First-principles data

compound & symmetry & functional & bulk modulus [GPa] & experiment \\
\hline
Mg$_{2}$CdZn$_{3}$O$_{6}$ & Pmmm & MACE-MPA-0 (machine-learned potential) & 155 & - \\
NaCl-type AlAs & - & PBE & 81 & AlAs (zincblende, F-43m): bulk modulus = 77 GPa \\
defect chalcopyrite CdGa$_{2}$Se$_{4}$ & I$\bar{4}$ & PET-OMAD-S (machine-learned potential) & 35 & bulk modulus = 41.5 GPa (experimental value quoted from Grzechnik et al.) \\
Ti$_{2}$CO & R$\bar{3}$m & PBEsol & 244 & - \\
Ta4Si3C & Pm-3m & PBE & 182 & - \\
Cd$_{3}$CoSe$_{2}$S$_{2}$ & Amm2 & PET-OMat-S (machine-learned potential) & 51 & - \\
Sc$_{3}$Al$_{2}$N$_{5}$ & Immm & PET-OMat-S (machine-learned potential) & 210 & - \\
Zr$_{4}$C$_{3}$N & Pm$\bar{3}$m & PET-OMAD-S (machine-learned potential) & 221 & - \\